crystal & space group & case & theory & result & measured \\
\hline
BaMo3O3N2 & Pmna & - & DFT-r2SCAN & volume per atom 12.4 Å³/atom & - \\
PuMnH8 & P-4n2, #118 & - & DFT-r2SCAN & formation energy from the elements -0.17 eV per atom & - \\
Na2(N3)F & C2/m, #12 & - & DFT-r2SCAN & formation energy from the elements -1.06 eV per atom & - \\
zavaritskite (BiOF) & - & - & DFT-r2SCAN & volumetric mass density 9.31 g cm⁻³; energy relative to competing phases -23 meV atom⁻¹; cohesive energy per atom 3.94 eV per atom & density 9 g/cm³ (zavaritskite, measured specific gravity) \\
Cs3Bi & Pm-3m, #221 & - & DFT-r2SCAN & volumetric mass density 2.18 g cm⁻³; cohesive energy per atom 1.37 eV per atom; DOS at the Fermi level 0.37 per eV per atom & Cs3Bi (phase not stated): density 5 g/cm³ (X-ray density) \\
AgAsF6 & R-3, #148 & - & r2SCAN+U & volumetric mass density 4.40 g cm⁻³; energy relative to competing phases -118 meV atom⁻¹ & - \\
Sr2GaSbO6 & C2/m & - & DFT-r2SCAN & volume per atom 12.2 Å³/atom & - \\
Cd2AuScTe4 & R3m, #160 & - & DFT-r2SCAN & formation energy from the elements -0.68 eV per atom & - \\
La2Cu2O5 & Pbam, #55 & - & DFT-PBE & formation energy from the elements -2.11 eV per atom & - \\
U2Ag9Al8 & R-3m, #166 & - & DFT-PBE & volumetric mass density 7.85 g cm⁻³; energy relative to competing phases 98 meV atom⁻¹; cohesive energy per atom 3.33 eV per atom; DOS at the Fermi level 0.65 per eV per atom & - \\
Na3Pd4Tl2 & Immm, #71 & - & DFT-r2SCAN & volume per atom 23.0 Å³/atom & - \\
Cd2Pt3O8 & C2/m & - & DFT-r2SCAN & net magnetic moment μ 0.00 μB/atom & - \\
PbB2O4 & C222, #21 & - & DFT-PBE & volume per atom 10.2 Å³/atom & - \\
MgFe2TiO6 & R3, #146 & - & r2SCAN+U & volumetric mass density 4.55 g cm⁻³; energy relative to competing phases 26 meV atom⁻¹ & - \\
Cs2BeF4 & F-43m & - & DFT-PBE & calculated smallest valence-to-conduction band separation at the same k-point 6.12 eV & - \\
perovskite RbVF3 & - & - & DFT-r2SCAN & net magnetic moment μ 0.00 μB/atom & - \\
ordered Ga0.25Al0.75N & Pmn2_1, #31 & - & DFT-HSE06 & calculated E_gap 4.98 eV & Ga0.25Al0.75N (alloy, wurtzite, P63mc): band gap 5.25 eV (film, 300 K, deep-UV photoluminescence) \\
LaFe2Ni3 & P6/mmm, #191 & - & DFT-r2SCAN & maximum on-site magnetic moment 2.97 Bohr magnetons; μ0M 0.93 T; magnitude of the spin polarization at the Fermi level 16 %; energy by which FM order is favored over the best competing order 60 meV per magnetic atom & - \\
Sr3HfNb2O9 & C2/c & bands: r2scan, kelvin: 600 & r2SCAN+DMFT on the frontier bands at 600 K, paramagnetic & paramagnetic gap from DMFT on the frontier bands 0.0 eV & - \\
LaAuGe & P2_13, #198 & - & DFT-r2SCAN & net magnetic moment μ 0.00 μB/atom & - \\
K4Ti2Ta2O11 & R-3m, #166 & - & DFT-r2SCAN & net magnetic moment μ 0.00 μB/atom & - \\
KTaF6 & Fm-3m, #225 & - & DFT-r2SCAN & incompressibility 16 GPa & - \\
LaEuOF3 & P4/nmm, #129 & - & DFT-r2SCAN & volumetric mass density 6.21 g cm⁻³; energy relative to competing phases -1 meV atom⁻¹; cohesive energy per atom 6.06 eV per atom & - \\
Mn2GeO6 & P-31m & - & DFT-r2SCAN & volume per atom 9.0 Å³/atom & - \\
CoGe & Pnma & no spin & DFT-r2SCAN & modulus of rigidity (G) 80 GPa; Young's modulus (Y) 207 GPa & - \\
MgMn5As4 & Aea2 & - & DFT-r2SCAN & calculated smallest valence-to-conduction band separation at the same k-point 0.87 eV & - \\
Ag3Au5S4 & P-1, #2 & - & DFT-HSE06 & calculated E_gap 1.79 eV & - \\
VTcBr6 & P4_2/m, #84 & - & r2SCAN+U+rVV10 & volume per atom 29.8 Å³/atom & - \\
betaII-Li3VO4 & - & - & r2SCAN+D3 & volume per atom 10.2 Å³/atom & volume 10.65 Å³/atom (diffraction) \\
RbNaV2O6 & P-4, #81 & - & DFT-r2SCAN & modulus of rigidity (G) 9 GPa; Young's modulus (Y) 22 GPa & - \\
Li2CO3 & Cmc2_1, #36 & start: r²SCAN & G0W0@r2SCAN & smallest direct quasiparticle gap from G0W0 on top of r2SCAN 9.65 eV; energy of the minimum direct gap above Eg in r²SCAN-based G₀W₀ 0.24 eV & Li2CO3 (C2/c): optical gap 7.5 eV (roughly, between 7.1 and 7.6 eV by the onset's assumed shape, at 295 K, by reflection electron energy loss spectroscopy) \\
AgInTe2 & I-42d, #122 & - & r2SCAN+rVV10 & modulus of rigidity (G) 14 GPa; Young's modulus (Y) 37 GPa & - \\